optB86b-vdW gives trigonal SrMn2As2 (P-3m1, No. 164) a unit cell dimension a of 4.180 Å and a c lattice constant of 7.207 Å. In experiments on it, a = 4.296, c = 7.3 Å (trigonal CaAl2Si2-type, 300 K, hexagonal setting, powder XRD Rietveld).
revTPSS predicts that orthorhombic Ba2HgS5 (Pnma, No. 62) has a unit cell dimension a of 12.189 Å, a length of lattice vector b of 8.688 Å and a c lattice constant of 8.417 Å. Experimentally, it has a = 12.19, b = 8.677, c = 8.371 Å (293 K, diffraction, on the paper's own axes).